Computed values

We ran MS0 on Hf2Ir2Co2InPb [P-4m2, no. 115] and found that its formation energy from the elements is -0.5 eV atom⁻¹.

When CuNCO [P21/m] (+0.75% biaxial strain in the (001) plane) is calculated with TPSSh, the calculated E_g is 4.0 eV.

We ran r2SCAN on In2Ge2O7 [Fd-3m, no. 227] (uniaxial strain ∥ [110]: +2.4%) and found that its volume per atom is 11 Å^3/atom. Experimentally, unstrained In2Ge2O7 (C2/m) has a volume of 12.73 Å³/atom (300 K, diffraction).

We ran r2SCAN on Ta3Zn [Pm-3n] (on the lattice of Ta3Au) (remark: doubtful) and found that its average DOS within approximately ±0.2 eV of the Fermi level is 1.277 states/eV per atom.